Computed values

[DFT-PBEsol] AsNbO4 in Pna21, uniaxially strained by +1.6% along [001]: energy relative to the unstrained cell = 1.464 meV/atom, uniaxial stress, positive in tension = 2.371 GPa
[HSEsol] Ta2NbVO10 in Pm, uniaxially strained by +1.5% along [001]: calculated smallest direct gap = 3.083 eV
[DFT-PBEsol] KScPb2O6 in Amm2, P = 8 GPa: density of states within about 0.2 eV of the Fermi level = 0.025 states/eV per atom
[DFT-PBEsol] Sn2SSe in P4/mmm: elastic constant C44 = 18.18 GPa
[LAK] Hf2NbCN2 in Imm2: formation energy = -1.43 eV per atom
[SevenNet-0 (machine-learned potential)] MgSnAs2 in R3m (remark: without LO-TO splitting): highest zone-center phonon = 273 cm⁻¹
[DFT-r2SCAN] B1 VC (remark: without LO-TO splitting): highest zone-center phonon = 528 cm⁻¹
[PET-OMat-S (machine-learned potential)] Fe3Co10Pd in P3m1: volume = 11.3 Å³ per atom
[DFT-PBEsol] ZrSnS2Se2 in C2, -1.5% uniaxial strain along [010] (remark: doubtful: it relaxed to a cell whose proportions differ from the given one's by over 8%): energy relative to the unstrained cell = 0.142 meV/atom, uniaxial stress, positive in tension = -0.112 GPa
[SevenNet-0 (machine-learned potential)] AlTaO4 in C2/c, +2.25% isotropic strain within the (001) plane: volume = 9.8 Å³ per atom; vs measured: unstrained AlTaO4 (C2/m): volume = 11.73 Å³/atom (diffraction)
[DFT (LDA)] demicheleite-(I) (BiSI) in Pnma, -1.5% uniaxial strain along [100]: volume = 28.2 Å³ per atom; vs measured: unstrained BiSI (Pnma): volume = 29.62 Å³/atom (diffraction)
[DFT-PBEsol] GaAlN2 in R3m, uniaxially strained by +1.5% along [11-20]: mean transverse strain = -0.381 %
[PET-OMAD-S (machine-learned potential)] ZnSnN2 in R3m: volume = 13.5 Å³ per atom
[DFT-r2SCAN] YPbCo3O7 in Cm: largest spin moment on one atom = 2.860 μB
[MACE-MPA-0 (machine-learned potential)] Sn2ZrTiO4S2 in I4mm: elastic constant C44 = 20.69 GPa
[DFT-PBE] γ-Si3N4 in Fd-3m, -1% isotropic strain within the (001) plane (remark: without LO-TO splitting): highest zone-center phonon = 953 cm⁻¹; vs measured: unstrained Si3N4 (beta, P63/m): highest zone-centre phonon = 1045 cm⁻¹ (ceramic, 300 K, micro-Raman)
[DFT-r2SCAN] Ti2Si3C5 in R3m: electron effective mass = 0.83 electron masses
[DFT-PBE] In in P6/mmm (remark: doubtful): volume = 28.2 Å³ per atom; vs measured: In (I4/mmm): volume = 26.02 Å³/atom (diffraction)
[MACE-MPA-0 (machine-learned potential)] SmPtNiSi2 in I4mm: volume = 16.7 Å³ per atom
[DFT-PBEsol] RuSi in P63/mmc, starting prototype: NiAs: density of states within about 0.2 eV of the Fermi level = 0.542 states/eV per atom, energy relative to the P213 structure = 271.1 meV/atom
[DFT-PBEsol] Ba2LaNbO6 in Fm-3m: volume = 16.2 Å³ per atom; vs measured: Ba2LaNbO6 (C2/m): volume = 16.10 Å³/atom (diffraction)
[PET-OMat-S (machine-learned potential)] ThPt5 in P6/mmm: shear modulus (Hill average) = 75.33 GPa, Young's modulus (Hill average) = 200.1 GPa, elastic constant C11 = 284.7 GPa, elastic constant C12 = 151.3 GPa, elastic constant C13 = 133.4 GPa, elastic constant C33 = 338.4 GPa
[HSE06@PBE] KO4Cl in I41/a: calculated band gap = 7.63 eV; vs measured: KO4Cl (Pnma): band gap = 6.0 eV (approximate value)
[DFT-PBE] Pb4Sn3Te7 in C2/m, uniaxially strained by +3% along [100]: longest distance from Te to its first shell of neighbours = 3.365 Å, mean transverse strain = -0.378 %